DFT results

Lu2MnS4 (space group Fd-3m), +1.5% uniaxial strain along [110]
functional: PBEsol
net magnetic moment: 0.7 μB per atom

Ga2SeS, sheet
functional: PBEsol
remark: without LO-TO splitting
highest zone-center phonon frequency: 338 cm⁻¹

Li2SrTa2O7 (space group I4/mmm)
functional: PBEsol
formation energy: -2.9 eV per atom

KScNb2O6 (space group Amm2)
functional: MACE-MPA-0 (machine-learned potential)
volume: 13 Å³ per atom

NiAs-type NiTe (space group P63/mmc), +1% biaxial strain in the (0001) plane
functional: vdW-DF-cx
volume: 18 Å³ per atom
measured: unstrained NiTe (P63/mmc): volume 18.15 Å³/atom (diffraction)

RhCo (space group P-3m1)
functional: PBEsol
density of states within about 0.4 eV of the Fermi level: 1.254 states/eV per atom
largest spin moment on one atom: 1.758 μB

V3GeN (space group Cmcm), at 7.5 GPa
functional: r²SCAN
density of states within about 0.2 eV of the Fermi level: 0.664 states/eV per atom

CuAu-I GaAlAs2
functional: LDA
computed smallest direct gap: 0.648 eV